Calculated properties

InGaTe₃(100) surface in C2, 19.1 Å slab by DFT (PBEsol) (remark: doubtful: the cell's symmetry or starting geometry may have kept it from a lower structure) -> specific surface energy 0.44 J m-2
Rb₂CaZn₂Se₄ in C2/m, neutral zinc interstitial, vs. pure elements, 36 atoms/cell by DFT (PBEsol) -> defect formation enthalpy ΔHf 1.91 eV
W₂S₃Se in Pc, isolated sheet, 2-layer stack by rVV10 -> theoretical band gap 1.09 eV
LaRh₂GaGe in I4mm by r2SCAN meta-GGA -> unit cell dimension a 4.243 angstrom, unit cell dimension c 10.43 angstrom
InCrO₃(0001) surface in R-3, 9.4 Å slab by HISS -> ionization energy 6.58 eV
KLi₂As in Pmmn by HSE06 hybrid DFT -> theoretical band gap 1.39 eV
HfGa2-type TiAl₂, bismuth at the titanium position, 1 of 8 replaced by SCAN (remark: doubtful: it includes the strain energy of another functional's geometry) -> substitution energy 3.57 eV
BaRh₂B₂(101) surface in I4/mmm, 11.0 Å slab by rev-vdW-DF2 (remark: doubtful) -> vacuum work function 4.02 eV
Al₄N₂PAs in P3m1, carbon at the arsenic position, 1 of 4 replaced by rev-vdW-DF2 (remark: doubtful: it includes the strain energy of another functional's geometry) -> substitution energy -0.77 eV
alpha′-Ag₃In by BEEF-vdW -> cell volume per atom 19.8 Å3/atom [experimental value: volume 17.79 Å³/atom (diffraction)]
β-RhBi₂(010) surface, 12.8 Å slab by DFT (PBEsol) -> specific surface energy 0.83 J m-2
RbMoPO₅Cl(100) surface in P4/nmm, 12.9 Å slab by MACE-MPA-0 (machine-learned potential) -> specific surface energy 0.34 J m-2